DFT results

Calculations on Ti3Co5Al2 (space group P4/mmm, tetragonal) (+1.2% biaxial strain in the (001) plane) with PBEsol+DMFT yield a largest lasting moment of a d shell in the paramagnet of 0.502 μB, a largest instantaneous moment of a d shell of 1.604 μB and a mass enhancement of the quasiparticles of 1.549.

With HSE06 hybrid DFT, we obtain for Al6N3P2As (space group Pmm2, orthorhombic) (at 8 GPa) a density of states within about 0.4 eV of the Fermi level of 0.075 states/eV per atom.

Calculations on GeTl2S4 (space group C2/m, monoclinic) with DFT (PBEsol) yield a calculated band gap of 0.0 eV.

With DFT (PBEsol), we obtain for Ga6AlPSb6 (space group Imm2) (-3% biaxial strain in the (001) plane, other dimensions held) a hole mass (harmonic mean over directions) of 0.174 m_e, an energy relative to the unstrained cell of 21.03 meV/atom and a mean in-plane stress, positive in tension of -4.422 GPa.

Calculations on Ca2Co3Zn (space group R-3m) with DFT (PBEsol) yield a calculated band gap of 0.0 eV.

Calculations on Sn3S5Te (space group P3m1, trigonal) with TM yield a density of states within about 0.2 eV of the Fermi level of 0.178 states/eV per atom.

Experiment gives unstrained Cs2O (R-3m) a smallest direct gap of 2.2 eV (powder, 4.2 K, optical absorption). With r²SCAN+D3(BJ), we obtain for anti-CdCl2-type Cs2O (space group R-3m) (+1.5% biaxial strain in the (0001) plane) a calculated smallest direct gap of 2.075 eV.

Calculations on YSc2GaC (space group P4/mmm, tetragonal) with HSE06 hybrid DFT yield a lowest optical phonon at the zone centre (negative if imaginary) of 91.15 cm⁻¹.

Calculations on La2Co2Sn (space group R-3m, rhombohedral) with r2SCAN meta-GGA yield a density of states within about 0.2 eV of the Fermi level of 0.966 states/eV per atom.

With DFT (PBEsol), we obtain for GdMgAsO (space group P4/nmm) a formation energy of -2.0 eV/atom.

With r²SCAN-L, we obtain for CsKUBr6 (space group F-43m, cubic) (+1.5% biaxial strain in the (111) plane) (remark: doubtful) a calculated band gap of 0.0 eV.

With vdW-DF-cx, we obtain for Mg2AgAlTe4 (space group I-42m, tetragonal) a shear modulus (Hill average) of 12.25 GPa, a Young's modulus (Hill average) of 33.49 GPa, an elastic constant C11 of 53.09 GPa, an elastic constant C12 of 38.50 GPa and an elastic constant C13 of 36.22 GPa.

With DFT (PBEsol), we obtain for BiInO3 (space group P2/m, monoclinic) a mean distance from the Bi site to its 4 nearest neighbours of 2.230 Å.

In the lab, KCu3S2 (C2/m) shows a volume of 18.23 Å³/atom (diffraction). With DFT (PBEsol), we obtain for KCu3S2 (space group R-3m, rhombohedral) a volume of 18 Å³/atom.

Calculations on Sr4Rh3P (space group Pmm2, orthorhombic) with HSE06 hybrid DFT yield a bulk modulus of 48 GPa.

With MS-B86bl, we obtain for NaLu2NbO6 (space group R3, rhombohedral) (R3 order with 12% unlike pairs) a calculated band gap of 1.4 eV.